Formula & Space group & System & experiment & Method & Result \\
\hline
orthorhombic MnFeSn & Pnma, no. 62 & -3.6% biaxial strain parallel to (001) & - & GGA-PBEsol & longest distance from Mn to its first shell of neighbours 2.729 Å; strain normal to the (001) plane 3.004 % \\
Bi2Te3-type In2Te3 & R-3m & at 0.5 GPa & - & r2SCAN+D3(BJ) & change in volume -1.496 % \\
TiNb3O8 & P-3m1 & - & - & r2SCAN+D3(BJ) & formation energy -2.69 eV/atom \\
orthorhombic Mn2Ga2AlIn & Pmm2, no. 25 & 100% unlike-species pairs, Pmm2 ordering & - & HSE & density of states within about 0.4 eV of the Fermi level 0.321 states/eV per atom; spin polarisation near the Fermi level -4.88 %; largest spin moment on one atom 3.410 μB \\
Ni7Ag4 & C2/m & - & - & GGA-PBEsol & magnetic moment 0.30 μB/atom \\
FePdNi & C2/m & - & - & AM05 & magnetic moment 1.25 μB/atom \\
monoclinic perfluoropentacene (C22F14) & P2_1/c, no. 14 & -1% biaxial strain parallel to (010) & unstrained C22F14 (P21/c): volume = 11.07 Å³/atom (173 K, diffraction) & r2SCAN+rVV10 & volume 10.3 Å³/atom \\
trigonal CsAg2TlSe2 & P-3m1, no. 164 & - & - & GGA-PBEsol & bulk modulus 37 GPa \\
monoclinic Ge2TiTe4 & C2/m, no. 12 & - & - & LDA & formation energy -0.28 eV/atom \\
Sr4Zr3O10 & I4/mmm & +3% uniaxial strain along [100], other dimensions held & - & HSE & calculated band gap 4.69 eV \\
monoclinic FrNa2LiCu2P2 & C2/m, no. 12 & pressure: 3 GPa & - & GGA-PBEsol & lattice constant a 9.192 Å; lattice constant b 5.352 Å; lattice constant c 7.160 Å; density 4.726 g/cm³; mean distance to the nearest neighbour 2.585 Å; shortest distance from P to its first shell of neighbours 2.202 Å \\
PdNb2S6 & C2/m & +1.2% biaxial strain in the (010) plane & - & r²SCAN & density of states within about 0.2 eV of the Fermi level 0.147 states/eV per atom \\
tetragonal TiCo5Al4 & P4/mmm, no. 123 & under uniaxial strain of +2% in the [110] direction & - & GGA-PBEsol & volume 11.8 Å³/atom \\
LiBGeO4 & I-4 & +0.5% biaxial strain in the (110) plane & unstrained LiBGeO4 (I-4): volume = 9.99 Å³/atom (diffraction) & GGA-PBEsol & volume 10.1 Å³/atom \\
LaAlSiO5 & C2/c & - & - & HSE & onset of strong absorption (10 per μm) 7.490 eV; reflectance at 589 nm 7.811 %; refractive index at 589 nm 1.776; extinction coefficient at 589 nm 0.000; refractive index at 193 nm 1.996; extinction coefficient at 193 nm 0.000 \\
face-centered cubic tantalum metal & - & - & - & LDA & density of states within about 0.2 eV of the Fermi level 1.201 states/eV per atom; mean Fermi velocity 5.887 10⁵ m/s; energy relative to the Pm-3n structure 230.6 meV/atom \\